Simulation summary

[GGA-PBEsol] GaAs in P6_3/mmc, under an applied pressure of 4 GPa: total DOS at the Fermi energy = 0.385 states/eV per atom, average vF = 8.903 10⁵ m/s
[GGA-PBEsol] Cu4Cl3Br in P3m1, under uniaxial strain of +2.4% in the [1-100] direction, other dimensions fixed (remark: doubtful): σ (uniaxial, tension positive) = 1.692 GPa
[GGA-PBE] Nb2PbS in Imm2 (remark: doubtful: it includes the strain energy of another functional's geometry): heat of formation = -0.20 eV atom⁻¹
[GGA-PBE] HfSnO4 in Cmmm (remark: without LO-TO splitting): maximum zone-center phonon frequency (no LO-TO splitting) = 738 cm⁻¹
[GGA-PBEsol] SnGeSi2O8 in C2/m: heat of formation = -2.21 eV atom⁻¹
[GGA-PBEsol] MgSnN2 in R3m, +3% biaxial strain in the (11-20) plane, other dimensions held: strain-induced change in total energy = 20.72 meV per atom, average in-plane stress (tensile positive) = 7.545 GPa
[GGA-PBE] Si5Ge2Sn3 in R3m (remark: doubtful): density of states within about 0.2 eV of the Fermi energy = 0.135 states/eV per atom
[PBE+D3(BJ)] Ge2N2O in Cmc2_1, ε_biax = +2.4% in the (100) plane: calculated E_gap = 2.25 eV
[PBE+D3(BJ)] B1 InN: calculated E_gap = 0.00 eV; vs lab value: InN (P63mc): band gap = 0.7 eV (photoluminescence)
[HSE06@PBE] AlGaO3 in R32: calculated minimum direct energy gap = 5.973 eV; vs lab value: AlGaO3 (alloy, R-3c): band gap = 6.45 eV (film, XPS energy-loss onset)
[DFT-LDA] Pt2SSe3 in Cm, ε_biax = +0.8% in the (100) plane: volume = 18.9 Å^3/atom
[GGA-PBEsol] PbCdH4 in P4/mmm, under an applied pressure of 4 GPa: density of states within about 0.2 eV of the Fermi energy = 0.116 states/eV per atom
[GGA-PBEsol] LiCa2In in Fm-3m: volumetric mass density = 3.027 g cm⁻³, average nearest-neighbor distance = 3.301 Å, lattice parameter a = 7.623 Å, average distance from the In site to its 8 nearest neighbors = 3.301 Å
[PBE+D3(BJ)] In8Te2Se3S3 in Pm, ε_biax = +1.5% in the (001) plane: strain-induced change in total energy = 2.551 meV per atom, average in-plane stress (tensile positive) = 1.065 GPa
[GGA-PBE] Ni4GeAs8 in I4_1/a: magnetic moment = 0.00 μB/atom
[GGA-PBEsol] HfGeSi4N8 in Pm, under uniaxial strain of +2.25% in the [010] direction, other dimensions fixed: average nearest-neighbor distance = 1.770 Å, distance from hafnium to the closest atom in its first coordination shell = 1.962 Å, maximum first-shell Hf–neighbour separation r_max = 2.042 Å
[WC] B2 TiFe: average vF = 4.090 10⁵ m/s, ħω_p (directional average) = 3.608 eV, orientation-averaged ρλ product = 20.80 10⁻¹⁶ Ω m²
[PET-OMat-S (machine-learned potential)] Heusler LaCu2In, ε_[111] = -1.5%, uniaxial: strain-induced change in total energy = 0.724 meV per atom, σ (uniaxial, tension positive) = -0.853 GPa
[r²SCAN+rVV10] Bi2SbTe3 in P-3m1, ε_biax = -1.6% in the (0001) plane: density of states within about 0.2 eV of the Fermi energy = 0.688 states/eV per atom
[GGA-PBEsol] InAlN2 in P3m1, on the lattice of GaAlN2: harmonic average of the effective mass of holes over crystal directions = 0.627 m_e
[RPBE] GaTaC2 in P6_3mc (remark: doubtful: it includes the strain energy of another functional's geometry): heat of formation = 0.24 eV atom⁻¹
[GGA-PBEsol] bcc Fe in Im-3m: volumetric mass density = 8.583 g cm⁻³, average nearest-neighbor distance = 2.412 Å, lattice parameter a = 2.785 Å, average distance from the Fe site to its 8 nearest neighbors = 2.412 Å; vs lab value: density = 7.86 g/cm³ (pure), a = 2.87 Å (approximate)
[HSE06@PBE] GeBi4Te7 in P-3m1: calculated minimum direct energy gap = 0.676 eV; vs lab value: band gap = 0.21 eV (electrical resistivity)
[r²SCAN+rVV10] Sn2AsBr in Amm2, under an applied pressure of 2 GPa (remark: doubtful): density of states within about 0.2 eV of the Fermi energy = 0.126 states/eV per atom
[PBE+U] Cu2Mn5Si4O14 in P-1: magnetic moment = 0.20 μB/atom
[BLYP+D3(BJ)] Ba2Si in Fm-3m: C44 = 4.70 GPa, ν_VRH = 0.336, aggregate compressional wave velocity VP = 3.056 km s⁻¹, transverse elastic wave velocity in the polycrystal = 1.520 km s⁻¹, Debye temperature (elastic) = 146.3 K
[GGA-PBE] Pr2NiGa7 in P4mm: heat of formation = -0.55 eV atom⁻¹
[GGA-PBE] Mo3N2 in R3m: lattice parameter a = 2.903 Å, length of lattice vector c = 23.27 Å, volumetric mass density = 9.266 g cm⁻³, average nearest-neighbor distance = 2.160 Å
[optB88-vdW] alpha-BiI in C2/m, +3.6% shear deformation between [010] and [100]: calculated minimum direct energy gap = 0.691 eV; vs lab value: BiI (C2/m): band gap = 0.17 eV (roughly, a direct gap, at 80 K, by angle-resolved photoemission, on a single crystal)
[PET-OMat-S (machine-learned potential)] Ga3PAsSb in P3m1: volume = 24.8 Å^3/atom
[revPBE] cubic ZrN, ε_[001] = +1.5%, uniaxial: density of states within about 0.2 eV of the Fermi energy = 0.347 states/eV per atom, average vF = 9.771 10⁵ m/s, strain-induced change in total energy = 3.791 meV per atom, σ (uniaxial, tension positive) = 6.489 GPa
[GGA-PBE] ScTaTi4 in F-43m: heat of formation = 0.26 eV atom⁻¹